{"compound": "scheelite-type YVO₄", "space_group": "I4₁/a, #88", "system": "at 3 GPa", "experiment": "YVO4 (I41/a) at ambient pressure: a = 5.04, c = 11.24 Å (powder, X-ray diffraction); YVO4 (I41/amd) at ambient pressure: density = 4.22 g/cm³ (298 K)", "method": "HSE06 hybrid DFT", "unit-cell edge length a [angstrom]": 4.992, "c-axis length [angstrom]": 11.11, "mass density [g cm⁻³]": 4.891, "mean distance to the closest neighbouring atom [angstrom]": 1.814, "distance from oxygen to the closest atom in its first coordination shell [angstrom]": 1.709, "largest O–ligand distance in the first coordination shell [angstrom]": 1.709}
{"compound": "orthorhombic magnesium cadmium zinc oxide (MgCd₂Zn₂O₅)", "space_group": "F222, #22", "method": "r2SCAN meta-GGA", "unit-cell edge length a [angstrom]": 4.726, "lattice constant b [angstrom]": 4.732, "c-axis length [angstrom]": 24.20, "mass density [g cm⁻³]": 5.644, "mean distance to the closest neighbouring atom [angstrom]": 2.025}
{"compound": "tetragonal lead germanide (PbGe₃)", "space_group": "P4̄m2, #115", "system": "-1% biaxial strain in the (110) plane", "method": "r2SCAN meta-GGA", "unit-cell edge length a [angstrom]": 4.222, "c-axis length [angstrom]": 6.014, "mass density [g cm⁻³]": 6.587, "mean distance to the closest neighbouring atom [angstrom]": 2.551, "distance from germanium to the closest atom in its first coordination shell [angstrom]": 2.507, "largest Ge–ligand distance in the first coordination shell [angstrom]": 2.682}
{"compound": "monoclinic BaSr₅Au₄Zn₄As₈", "space_group": "C2/m, #12", "system": "at 2 GPa", "method": "r2SCAN meta-GGA", "unit-cell edge length a [angstrom]": 32.16, "lattice constant b [angstrom]": 4.385, "c-axis length [angstrom]": 7.590, "mass density [g cm⁻³]": 7.101, "mean distance to the closest neighbouring atom [angstrom]": 2.713, "distance from gold to the closest atom in its first coordination shell [angstrom]": 2.506}
{"compound": "Ga3In3P2Sb4", "space_group": "Cm", "system": "+3% biaxial strain in the (001) plane", "method": "GGA-PBEsol", "unit-cell edge length a [angstrom]": 7.639, "lattice constant b [angstrom]": 13.34, "c-axis length [angstrom]": 7.396, "mass density [g cm⁻³]": 5.166, "mean distance to the closest neighbouring atom [angstrom]": 2.572, "distance from phosphorus to the closest atom in its first coordination shell [angstrom]": 2.492}
{"compound": "monoclinic Bi₂Se₂Te", "space_group": "Pm, #6", "experiment": "Bi2Se2Te (skippenite, R-3m): density = 7.94 g/cm³ (calculated from X-ray cell)", "method": "r2SCAN+D3(BJ)", "unit-cell edge length a [angstrom]": 7.301, "lattice constant b [angstrom]": 4.227, "c-axis length [angstrom]": 10.33, "mass density [g cm⁻³]": 7.521, "mean distance to the closest neighbouring atom [angstrom]": 2.925, "conventional-cell β [°]": 103.1}
{"compound": "hexagonal iron aluminum gallium boride (Fe₆AlGaB)", "space_group": "P6̄, #174", "system": "no spin", "method": "GGA-PBEsol", "unit-cell edge length a [angstrom]": 6.412, "c-axis length [angstrom]": 2.604, "mass density [g cm⁻³]": 7.926, "mean distance to the closest neighbouring atom [angstrom]": 2.224}
{"compound": "tetragonal barium titanium ruthenium oxide (Ba₂TiRuO₆)", "space_group": "I4/mmm, #139", "method": "r2SCAN meta-GGA", "unit-cell edge length a [angstrom]": 5.655, "c-axis length [angstrom]": 7.988, "mass density [g cm⁻³]": 6.756, "mean distance to the closest neighbouring atom [angstrom]": 2.157}
{"compound": "trigonal Ta₂ZrS₂Se₄", "space_group": "P3m1, #156", "method": "r2SCAN+D3(BJ)", "unit-cell edge length a [angstrom]": 3.484, "c-axis length [angstrom]": 19.57, "mass density [g cm⁻³]": 6.723, "mean distance to the closest neighbouring atom [angstrom]": 2.588}
{"compound": "tetragonal W₂Fe₆SiGe₃", "space_group": "I4mm, #107", "system": "-2.4% biaxial strain in the (001) plane", "method": "r2SCAN meta-GGA", "unit-cell edge length a [angstrom]": 3.834, "c-axis length [angstrom]": 18.66, "mass density [g cm⁻³]": 11.49, "mean distance to the closest neighbouring atom [angstrom]": 2.413, "distance from germanium to the closest atom in its first coordination shell [angstrom]": 2.351, "largest Ge–ligand distance in the first coordination shell [angstrom]": 2.440}
{"compound": "orthorhombic Fe₅Co₅PtNi intermetallic", "space_group": "Imm2, #44", "system": "-1% biaxial strain in the (001) plane", "method": "GGA-PBEsol", "unit-cell edge length a [angstrom]": 3.870, "lattice constant b [angstrom]": 3.873, "c-axis length [angstrom]": 18.05, "mass density [g cm⁻³]": 10.16, "mean distance to the closest neighbouring atom [angstrom]": 2.415, "distance from platinum to the closest atom in its first coordination shell [angstrom]": 2.548}
{"compound": "tetragonal MnSnNi₆ intermetallic", "space_group": "P4/mmm, #123", "method": "r2SCAN meta-GGA", "unit-cell edge length a [angstrom]": 3.637, "c-axis length [angstrom]": 14.39, "mass density [g cm⁻³]": 9.169, "mean distance to the closest neighbouring atom [angstrom]": 2.522}